Calculations on Y$_4$Zn$_3$Ga in R$\bar{3}$m, No. 166 (under 3 GPa pressure) with r2SCAN-L yield a calculated bandgap energy of 0.00 eV.
With r2SCAN, we obtain for Bi$_2$GeO$_5$ in Cmc2$_1$, No. 36 ((001) plane strained biaxially by +3%, remaining dimensions unchanged) a calculated bandgap energy of 3.04 eV. In experiments on Bi2GeO5 (orthorhombic, Cmc21), the optical gap is 3.35 eV (powder, nanostructure, from absorption edge near 370 nm, nanosheet microflowers, UV-vis diffuse reflectance).
With rVV10, we obtain for C$_{14}$H$_{12}$N$_2$O$_4$ in P$\bar{1}$, No. 2 a calculated bandgap energy of 2.76 eV.
With r2SCAN, we obtain for ZrNbMo$_2$Cr$_4$C$_4$ in I4mm, No. 107 (under 2.5 GPa pressure) a calculated bandgap energy of 0.00 eV.
Calculations on corundum-type Mg$_4$Ta$_2$O$_9$ (+3% (11$\bar{2}$0) biaxial strain) with r2SCAN0 yield a calculated bandgap energy of 7.01 eV.
Calculations on Cs2Lu2Bi2S in I4/mmm (+2.4% uniaxial strain along [100]) with HSE06 yield a calculated bandgap energy of 0.00 eV.
Calculations on 1T-VTe$_2$ in P$\bar{3}$m1, No. 164 (+0.5% strain applied along the [0001] axis) with rev-vdW-DF2+SOC yield a calculated bandgap energy of 0.00 eV.
With PBEsol, we obtain for Nb$_{16}$CuPt in Cmmm, No. 65 a calculated bandgap energy of 0.00 eV.
Calculations on YInOSe2 in P4/nmm with LAK yield a calculated bandgap energy of 1.42 eV.
With HSE06, we obtain for CsAlAsH in P3m1, No. 156 a calculated bandgap energy of 2.69 eV.
With rVV10, we obtain for O in P4$_2$/mnm, No. 136 a calculated bandgap energy of 0.92 eV.
With PBE0@PBE, we obtain for rocksaline MgMoN$_2$ (+3% (0001) biaxial strain) a calculated bandgap energy of 1.38 eV.
Calculations on Y$_2$Au$_3$Si in Pmm2, No. 25 with HSE06 yield a calculated bandgap energy of 0.00 eV.
With HSE06+D3(BJ), we obtain for C$_2$H$_6$Mg in P2$_1$/c, No. 14 a calculated bandgap energy of 3.58 eV.
Calculations on ordered ZnSiP$_{0.5}$SbAs$_{0.5}$ in C2, No. 5 (+3% (001) biaxial strain) with r2SCANh yield a calculated bandgap energy of 0.93 eV.
With r2SCAN, we obtain for RbKMg2BiSb in C2 a calculated bandgap energy of 1.37 eV.
Calculations on CuAlTe2 in I-42d (-1.5% uniaxial strain along [001]) with B3LYP yield a calculated bandgap energy of 2.52 eV. Measurements on unstrained CuAlTe2 (chalcopyrite, I-42d) find a band gap of 2.06 eV (300 K).
With r2SCAN, we obtain for InAl$_3$N$_3$As in Cm, No. 8 a calculated bandgap energy of 0.00 eV.
Calculations on U$_2$Rh$_2$In in P4/mbm, No. 127 with PBEsol yield a calculated bandgap energy of 0.00 eV. Measurements on U2Rh2In (P4/mbm) find a band gap of 0 eV (a metal, no gap).
Calculations on C2H6N10O2 in P-1 (at 3 GPa) with evGW0@r2SCAN yield a calculated bandgap energy of 5.82 eV.
With r2SCAN+SOC, we obtain for Cs$_3$ErV$_2$O$_8$ in P$\bar{3}$m1, No. 164 a calculated bandgap energy of 3.05 eV.
With HSE06, we obtain for LuZrInAl in P4mm, No. 99 (lattice parameters set to HfZrInAl values) a calculated bandgap energy of 0.00 eV.
Calculations on Cd3Zn3SSe5 in P3m1 with evGW@r2SCAN yield a calculated bandgap energy of 2.02 eV.
With optB88-vdW, we obtain for Ag$_2$Li$_2$MoO$_4$ in C2/m, No. 12 a calculated bandgap energy of 0.00 eV.